DFT (r2SCAN) predicts that a neutral missing Fe atom (VFe) (site 2 of 3) in orthorhombic Fe₃PdNi₄ [Pmma, No. 51] (32-atom cell, from the pure elements) has an E_form of 1.77 eV. GAM predicts that orthorhombic TiAlIr₂Co₄ [Pmm2, No. 25] has a magnetization M of 0.74 μB per atom. DFT (r2SCAN) predicts that a neutral Au-on-Al antisite (next to 2 Al) in La3AuAl3 [C2/m] (42-atom cell, from the pure elements) (remark: doubtful: it includes the strain energy of another functional's geometry) has an E_form of -0.69 eV. DFT (r2SCAN) predicts that a film with its surfaces parallel to the (110) planes of Zr₅NO₂ (about 10 Å thick (on the ordered crystal's own axes), with C for the outermost O) has a work function Φ of 3.22 eV. DFT (r2SCAN) gives a (110)-oriented tetragonal Ni₄Si surface [I4/m, No. 87] (11.5 Å film) (remark: doubtful: the average over energy may be far from the value at the Fermi level itself, and can even change the other way) a D(E) averaged from about 0.2 eV below to about 0.2 eV above EF of 1.306 states/eV per atom. DFT (r2SCAN) gives monoclinic MgHgZn₂Te₃Se [Cm, No. 8] a cell volume per atom of 29.8 Å3/atom. DFT-PBEsol gives neutral antisite Cu on the Ge sublattice (CuGe) (4-fold site) in tetragonal Ca₂Pt₄CuGe₃ [P-4m2, No. 115] (30-atom cell) a D(E) averaged from about 0.4 eV below to about 0.4 eV above EF of 0.457 states/eV per atom. OFR2 predicts that Mg14NbBi [P-6m2] has a D(E) averaged from about 0.4 eV below to about 0.4 eV above EF of 0.497 states/eV per atom. optB88-vdW gives a neutral C self-interstitial (Cᵢ) in rhombohedral Hf₆TiC₇ [R-3m, No. 166] (42-atom cell, from the pure elements) (remark: doubtful: it includes the strain energy of another functional's geometry) an E_form of 2.78 eV. HSE06+D3(BJ) gives a Cd dopant on a Sb site (CdSb) (3-fold site) in stibnite antimony trisulfide (1 in 16) (remark: doubtful: it includes the strain energy of another functional's geometry) a ΔE_sub of 0.57 eV. DFT (r2SCAN) gives orthorhombic FeCu₄Se₂S₂ [Fmm2, No. 42] a magnetization M of 0.44 μB per atom. hybrid DFT (HSE06) predicts that a (11-20)-oriented rhombohedral Y₂NiZnO₆ surface [R-3, No. 148] (10.9 Å film) has a surface formation energy of 1.15 J/m2. DFT-PBEsol predicts that a (111)-oriented cubic Fr₂PdBr₆ surface [Fm-3m, No. 225] (12.4 Å film) has a calculated bandgap energy of 0.93 eV. PET-OMAD-S (machine-learned potential) gives a (100)-oriented tetragonal Sc₅SiSe₄ surface [I4/m, No. 87] (12.8 Å film) a surface formation energy of 0.99 J/m2. hybrid DFT (HSE06) predicts that a neutral missing Se atom (VSe) in cubic mercury chromium selenide [Fd-3m, No. 227] (28-atom cell) has a D(E) averaged from about 0.4 eV below to about 0.4 eV above EF of 0.021 states/eV per atom, an electron spin polarization in an energy window around EF of 92.79 %, a net magnetic moment of the simulation cell (spin only) of 24 Bohr magnetons and a largest atomic spin magnetic moment of 3.222 Bohr magnetons. HSE12 gives hcp Sn [P63/mmc] a calculated bandgap energy of 0.00 eV. As measured, Sn (Fd-3m) has a band gap of 0 eV (at an unstated temperature).